DFT results

Crystal & Space group & Case & Theory & Remark & Result & experiment \\
\hline
A15 Ta₃Ge & - & - & LDA & - & energy of formation -0.20 eV per atom & - \\
orthorhombic NbVO₄ & Cmmm & - & r²SCAN & - & calculated band gap 0.00 eV & - \\
CuBiS2 & Pnma & -3% uniaxial strain along [100] & PBE & - & calculated smallest direct gap 0.752 eV & unstrained CuBiS2 (Pnma): band gap = 1.65 eV (approximate value) \\
tetragonal In₂AsSb & P-4m2 & - & PBEsol+D3(BJ)+SOC & doubtful & shear modulus (Hill average) 22.05 GPa; Young's modulus (Hill average) 58.09 GPa; elastic constant C11 87.65 GPa; elastic constant C12 28.46 GPa; elastic constant C13 43.20 GPa; elastic constant C33 72.18 GPa & - \\
rhombohedral Na₂HCl & R-3m & - & PBE & - & mean electron mass 0.53 electron masses & - \\
monoclinic GeSi₂ & C2/c & under biaxial strain of -3.6% in the (001) plane & HSE06 & - & calculated band gap 0.81 eV & - \\
Cd2SSe & R-3m & - & PW91 & - & volume 22.3 Å³ per atom & - \\
monoclinic AlInScN₃ & Cm & biaxially strained by -3.6% in the (001) plane, cell otherwise fixed & PET-MAD-S 1.6+D3(BJ) (machine-learned potential) & - & energy relative to the unstrained cell 50.09 meV/atom; mean in-plane stress, positive in tension -23.18 GPa & - \\
Ruddlesden-Popper strontium orthotitanate & - & - & CHGNet 0.3.0 (machine-learned potential) & - & volume 14.0 Å³ per atom & volume = 13.58 Å³/atom (diffraction) \\
TiSiO4 & F222 & - & PBEsol & - & lowest optical phonon at the zone centre (negative if imaginary) 27.09 cm⁻¹ & - \\
Ag2Co3 & R-3m & - & EAM (force field) & - & shear modulus (Hill average) 49.09 GPa; Young's modulus (Hill average) 132.4 GPa; elastic constant C11 229.5 GPa; elastic constant C12 112.8 GPa; elastic constant C13 98.83 GPa; elastic constant C33 230.2 GPa & - \\
ZnSn2GeO4 & Cm & - & rev-vdW-DF2 & - & hole mass (harmonic mean over directions) 2.456 m_e & - \\
trigonal titanium aluminide (TiAl) & P3m1 & - & PBE & - & density of states within about 0.2 eV of the Fermi level 0.879 states/eV per atom & - \\
InPbAsI2 & P-6m2 & - & rVV10 & - & density of states within about 0.2 eV of the Fermi level 0.122 states/eV per atom & - \\
WSe3 & P-421m & - & SCAN & - & hole mass (harmonic mean over directions) 1.017 m_e & - \\
CdIn2S4 & Fd-3m & - & PET-OMat-S (machine-learned potential) & - & volume 23.9 Å³ per atom & volume = 22.48 Å³/atom (diffraction) \\
monoclinic AgLiP₂S₆ & C2 & biaxially strained by -1.5% in the (010) plane, cell otherwise fixed & PBEsol & - & energy relative to the unstrained cell 2.204 meV/atom; mean in-plane stress, positive in tension -1.014 GPa & - \\
NbSeI2 & - & sheet, +2.4% biaxial strain in its plane & PBE & - & calculated smallest direct gap 0.768 eV & - \\
trigonal PtSeTe & P3m1 & - & rev-vdW-DF2 & - & density of states within about 0.2 eV of the Fermi level 0.344 states/eV per atom; mean Fermi velocity 5.211 10⁵ m/s & - \\
alpha-germanium & - & - & r²SCAN & - & volume 22.9 Å³ per atom & volume = 22.63 Å³/atom (298 K, diffraction) \\
ReMoS₂Te₂ & - & freestanding sheet, uniaxial strain εxx = +2.4%, x ∥ shortest lattice vector & PBEsol & - & lattice constant a 3.319 Å; lattice constant b 5.701 Å; mean distance to the nearest neighbour 2.484 Å; height between the outermost atoms 3.555 Å; shortest distance from Mo to its first shell of neighbours 2.400 Å; longest distance from Mo to its first shell of neighbours 2.459 Å & - \\
tetragonal AgLiClBr & P4/mmm & under biaxial strain of -1.2% in the (100) plane & PBE & - & volume 21.7 Å³ per atom & - \\
ThSn2O6 & P-31m & - & r²SCAN & - & static permittivity 14.5 & - \\
gallium telluride (GaTe) & - & freestanding sheet, same cell size and shape as GaSe & PBE0@PBE & - & ionization potential 5.12 eV & - \\
L10 PdFe & P4/mmm & - & PBEsol & - & density of states within about 0.2 eV of the Fermi level 0.636 states/eV per atom; mean Fermi velocity 4.701 10⁵ m/s; spin polarisation near the Fermi level -57.49 %; largest spin moment on one atom 2.881 μB; Drude plasma energy (mean over directions) 6.494 eV; Drude plasma energy (in the basal plane) 6.575 eV & ordered moment = 3.01 μB (for Fe, extrapolated from room temperature to 0 K, by neutron diffraction) \\
orthorhombic CuCdH₂F₂ & Cmmm & - & r2SCAN+rVV10 & - & density of states within about 0.2 eV of the Fermi level 0.238 states/eV per atom & - \\
trigonal Mg₂BaSb₂ & P-3m1 & - & PBE+D3(BJ) & - & volume 32.2 Å³ per atom & volume = 31.92 Å³/atom (diffraction) \\
spinel zinc gallate & - & - & PBE & - & volume 10.8 Å³ per atom & - \\
tetragonal Ni₃CoFe₄ & I4/mmm & +1.5% strain applied along the [001] axis & PBEsol & - & mean transverse strain -0.642 % & - \\
rhombohedral CaBaF₂Cl₂ & R-3m & - & PBEsol & - & hole mass (harmonic mean over directions) 4.275 m_e & - \\
YSeH & P-6m2 & -2.4% uniaxial strain along [11-20] & PET-OMAD-S+D3(BJ) (machine-learned potential) & - & volume 15.1 Å³ per atom & - \\
rhombohedral NbZrSn₂O₆ & R3m & - & PBEsol & - & lowest optical phonon at the zone centre (negative if imaginary) 50.71 cm⁻¹ & - \\